Ba3Mg6Pt3Ag2Au [Fmm2], +3% biaxial strain in the (010) plane, other dimensions held; r²SCAN+SOC; calculated electronic band gap: 0.00 eV
BaNiGa2 [Cmcm]; r²SCAN; calculated electronic band gap: 0.00 eV
Cd2Ta3O8 [C2/m], same cell size and shape as Mg2Ta3O8; r²SCAN; calculated electronic band gap: 0.00 eV
V2Ni3Pd3 [Fmmm]; PBEsol+DMFT; calculated electronic band gap: 0.00 eV
Al6Si5 [R-3c]; HSE06; calculated electronic band gap: 1.03 eV
CdZnTiSe4 [I-4]; PBE0; calculated electronic band gap: 2.79 eV
MnBPb [P2_1/m]; HSE06; calculated electronic band gap: 0.00 eV
silicon(IV) oxide [P-3m1]; r²SCAN+D3(BJ); calculated electronic band gap: 7.20 eV; vs experiment: SiO2 (phase not stated): band gap = 9.0 eV (300 K)
bcc vanadium metal, -1% isotropic strain within the (111) plane; HSE06; calculated electronic band gap: 0.00 eV; vs experiment: unstrained V (Im-3m): band gap = 0 eV (a metal, no gap)
Li3In [I4/mmm], same cell size and shape as Pd3In; HSE12s; calculated electronic band gap: 0.00 eV
Sr2SnH8 [C2/m]; evGW0@r²SCAN; calculated electronic band gap: 4.48 eV
Zn3Hg5S8 [Pm], on the lattice of Zn3Cd5S8; revPBE0; calculated electronic band gap: 1.96 eV
Ba2AgSbO6 [I4/m], +1.2% uniaxial strain parallel to [001]; HSE06; calculated electronic band gap: 2.14 eV
RhNi4 [I4/mmm], -1% isotropic strain within the (001) plane; rVV10; calculated electronic band gap: 0.00 eV
Fe3Ni [Cmmm]; vdW-DF-cx; calculated electronic band gap: 0.00 eV
C6H4ClNO2 [P1], at 6 GPa; HSE06+D3(BJ); calculated electronic band gap: 3.91 eV
Ga2SeS [Cm], -3% uniaxial strain along [100]; evGW@r²SCAN (remark: doubtful: the step to a band edge, which was taken from another method's bands, may not hold here); calculated electronic band gap: 2.58 eV
Pd2Sn3 [P6_3/mmc], -1.5% isotropic strain within the (10-10) plane; r²SCAN+D3(BJ); calculated electronic band gap: 0.00 eV
CsRb2IrO4 [I-4m2]; SCAN+rVV10; calculated electronic band gap: 0.44 eV
CsLuCl2Br2 [R3m]; r²SCAN; calculated electronic band gap: 4.76 eV
Ba4RhP [C2/m]; HSE06; calculated electronic band gap: 0.00 eV
TeS2 [P63/mmc]; r²SCAN+D3(BJ); calculated electronic band gap: 0.53 eV
SrPdSb2O6 [R3]; PBEsol; calculated electronic band gap: 0.50 eV
CBrAs [R3m]; HSE06+D3; calculated electronic band gap: 3.99 eV